DFT results

Calculations on hexagonal zinc sulphide in P63mc (uniaxial [0001] strain of +0.75%) with PET-MAD-S 1.6 (machine-learned potential) yield an atomic volume of 20 Å3/atom. Experimentally, unstrained ZnS (16-layer polytype, P63mc) has a volume of 19.78 Å³/atom (diffraction).
With GFN1-xTB (tight binding), we obtain for cubic Ga3N4Sc in Pm-3m (+1.5% (110) biaxial strain, out-of-plane dimension fixed) a total energy per atom referenced to zero strain of 3.558 meV atom⁻¹ and a mean in-plane stress σ_∥ (positive = tensile) of 3.787 GPa.
With GGA-PBEsol, we obtain for monoclinic CdCu4Se8Si2Zn in Pm a reciprocal of the direction-averaged inverse hole effective mass of 0.221 m_0.
Calculations on orthorhombic CSi2Sn in Pmm2 (under 12 GPa) with PET-OMAD-S (machine-learned potential) yield an atomic volume of 16 Å3/atom.
With DFT-LDA, we obtain for tetragonal lithium hydroxide in P4/nmm an atomic volume of 8 Å3/atom. As measured, LiOH (P4/nmm) has a volume of 9.08 Å³/atom (diffraction).
With GGA-PBE, we obtain for monoclinic AlBIn2N4 in Cm a ΔH_f of -0.2 eV atom⁻¹.
With PBE+U, we obtain for monoclinic GaO7VZn4 in C2/c a computed band gap on the k-point mesh, which may exceed the true gap (0 if below 0.1 eV) of 0.97 eV.
Calculations on InAlPSb in P3m1 (+1% biaxial strain in the (10-10) plane) with PW91 yield an atomic volume of 29 Å3/atom.
Calculations on CoI2 in P4/mmm with SCAN (remark: not the ground state) yield a computed bandgap of 0.0 eV.
Calculations on monoclinic Ag2CuSn in P21/m with PET-OMAD-S (machine-learned potential) yield a ΔH_f of 0.0 eV atom⁻¹.
With r²SCAN, we obtain for tetragonal AlNi in P4/mmm (with the lattice vectors of AlCu) an electronic DOS in a window of about ±0.2 eV centered on the Fermi energy of 0.491 states/eV per atom, a ⟨v_F⟩ of 6.417 10⁵ m/s, an isotropic shear modulus μ (Hill approximation) of 55.16 GPa, an E_Hill of 141.8 GPa, an elastic modulus C11 of 182.1 GPa and an elastic modulus C12 of 69.53 GPa. As measured, AlNi (Pm-3m) has a shear modulus of 70 GPa (single crystal, aggregate average of measured single-crystal constants) and a Young's modulus of 184 GPa (single crystal, aggregate average of measured single-crystal constants).
Calculations on NiAs-type aluminum arsenide with GFN1-xTB (tight binding) (remark: doubtful: it relaxed to a cell whose proportions differ from the given one's by over 8%) yield a ΔE relative to the WZ phase of -42.81 meV atom⁻¹.
Calculations on trigonal Pb3SSeTe in P3m1 with DFT-LDA yield a ΔH_f of -0.5 eV atom⁻¹.
With DFT-LDA, we obtain for hexagonal C2CdSnTi4 in P-6m2 (biaxial ε_∥ = -1.2%, (0001) plane) an atomic volume of 14 Å3/atom.
Calculations on hexagonal Al2B2N3Sb in P-6m2 with rev-vdW-DF2 yield a computed bandgap of 0.0 eV.
With PBE+D3(BJ), we obtain for trigonal HfS2Se2Sn in P3m1 a lattice constant a of 3.704 Å, a lattice parameter c of 11.87 Å, a density ρ of 6.113 g/cm3, a mean nearest-neighbour (NN) spacing of 2.609 Å, a minimum distance from S to its nearest neighbors of 2.547 Å and a maximum first-shell bond length around sulfur of 2.595 Å.
With r²SCAN, we obtain for hexagonal AgRb5Te3 in P-62m a computed bandgap of 1.4 eV.
Calculations on CaCl2-type calcium bromide (+2.4% (100) biaxial strain, out-of-plane dimension fixed) with GGA-PBEsol yield a conduction-band effective mass of 0.47 m_0.
With DFT-LDA, we obtain for 19H-SiC in P3m1 (+4.5% uniaxial strain along [0001]) a computed direct band gap of 3.041 eV. When unstrained SiC (3C, F-43m) is measured, the smallest direct gap is 6.0 eV (298 K).
Calculations on tetragonal CdMgTe2 in P4/mmm (uniaxial [001] strain of -1%) with r²SCAN yield a lowest zone-center optical phonon frequency (negative if imaginary) of 31.21 cm-1.
Calculations on Sr2HfTiO6 in Pmm2 (-1.5% biaxial strain in the (010) plane) with r²SCAN (remark: doubtful) yield a reciprocal of the direction-averaged inverse hole effective mass of 1.361 m_0.
Calculations on InGaO3 in C2/m with GGA-PBE yield a computed direct band gap of 1.362 eV. When it is measured, the band gap is 3.3 eV (β-Ga2O3 type, approximate).
Calculations on BaAlBO3F2 in P-62c with PET-OMAD-S+D3(BJ) (machine-learned potential) yield an atomic volume of 12 Å3/atom. As measured, BaAlBO3F2 (P63/m) has a volume of 12.12 Å³/atom (diffraction).
With PET-OMAD-S (machine-learned potential), we obtain for a free-standing 2D crystal of boron arsenide an average in-plane Young's modulus Y_2D of 111.7 N/m.
With GGA-PBEsol, we obtain for cubic CoNi2Si in Fm-3m a density ρ of 8.097 g/cm3, a mean nearest-neighbour (NN) spacing of 2.388 Å, a lattice constant a of 5.514 Å and an average distance from the Co site to its 8 nearest neighbors of 2.388 Å.
With rev-vdW-DF2, we obtain for trigonal C3Si2Ti in P3m1 a density ρ of 3.560 g/cm3, a mean nearest-neighbour (NN) spacing of 1.853 Å, a lattice constant a of 2.836 Å, a lattice parameter c of 9.382 Å and an average distance from the Ti site to its first coordination shell of 2.129 Å.
Calculations on Lu2GaAlO6 in Cm with GGA-PBEsol yield an average distance from the Lu site to its first coordination shell of 2.152 Å.
With GGA-PBEsol, we obtain for LiInCl4 in R-3m (at 4 GPa) a lattice constant a of 4.824 Å, a lattice parameter c of 18.02 Å, a density ρ of 3.616 g/cm3, a mean nearest-neighbour (NN) spacing of 2.400 Å, a minimum distance from Cl to its nearest neighbors of 2.347 Å and a maximum first-shell bond length around chlorine of 2.453 Å.
With r²SCAN, we obtain for hexagonal silicon nitride in P63/m (under a pressure of 15 GPa, starting symmetry P63/m) a computed direct band gap of 5.400 eV. Experimentally, Si3N4 (cubic spinel, Fd-3m) at ambient pressure has a band gap of 4.8 eV (powder, soft X-ray absorption and emission spectroscopy).
Calculations on cubic hafnium silicate in F-43m with DFT-LDA (remark: doubtful) yield a reciprocal of the direction-averaged inverse hole effective mass of 1.868 m_0.
With r²SCAN, we obtain for monoclinic Nb2O8TiV in Cm (-2.4% (001) biaxial strain, out-of-plane dimension fixed) an electronic DOS in a window of about ±0.4 eV centered on the Fermi energy of 0.206 states/eV per atom, a spin polarisation of the electronic states near the Fermi level of 55.66 % and a largest on-site spin moment of 1.282 μB.
Calculations on monoclinic magnesium metasilicate in C2/m (biaxial ε_∥ = -3%, (100) plane) with DFT-LDA yield a computed bandgap of 5.1 eV. Experiment gives unstrained MgSiO3 (enstatite, Pbca) a band gap of 8.8 eV (300 K, normal-incidence specular reflectance).